Computed values

Measurements on unstrained Fe2CoSi (F-43m) find a saturation moment per atom of 1.22 μB (polycrystal, 5 K, SQUID magnetometry at 5 T). Calculations on inverse Heusler Fe₂CoSi (space group F-43m, no. 216) (+0.75% (001) biaxial strain) with DFT-PBEsol yield a net magnetization of 1.2 μ_B/atom.
With rev-vdW-DF2, we obtain for Ta3NbSe8 (space group R-3m) (remark: doubtful: it includes the strain energy of another functional's geometry) a mixing energy relative to TaSe₂ and NbSe₂ in the R-3m structure of -1.377 meV per atom.